First-principles data

## InAl₂P₂Bi in No. 44
PET-OMAD-S (machine-learned potential) results
atomic volume: 25.3 Å3/atom

## Pd₅SnTe₂ in No. 139, -1% isotropic strain within the (001) plane
rev-vdW-DF2 results
atomic volume: 19.6 Å3/atom

## Hf₂S₂SeTe in No. 6, Pm-type order, 40% pairs of dissimilar atoms
rVV10 results
atomic volume: 25.7 Å3/atom

## B₃AlP₃As in No. 25
GFN1-xTB (tight binding) results
atomic volume: 14.3 Å3/atom

## Hf₂MnOs₃ in No. 166
r2SCAN results
atomic volume: 16.2 Å3/atom

## Al₂GeS in No. 122
HSE06 results
atomic volume: 21.9 Å3/atom

## Zr₄CoNi in No. 97
mBEEF results
atomic volume: 17.9 Å3/atom

## lanthanum iron oxide in No. 74, -1.6% isotropic strain within the (001) plane
HSE06 results
atomic volume: 11.9 Å3/atom
experiment: unstrained LaFeO3 (Pnma): volume 12.14 Å³/atom (275 K, diffraction)